LiBaLaTeO₆ (space group F-43m)
functional: r2SCAN
average volume per atom: 13 Å³/atom

CdCl₂ (space group R-3m)
functional: optB88-vdW
average volume per atom: 25 Å³/atom
experiment: volume = 24.94 Å³/atom (diffraction)

La₂ScAlO₆ (space group P4/mmm)
functional: PBEsol
average volume per atom: 12 Å³/atom

TiZrN2 (space group P4/mmm), at 4 GPa
functional: PBEsol
average volume per atom: 11 Å³/atom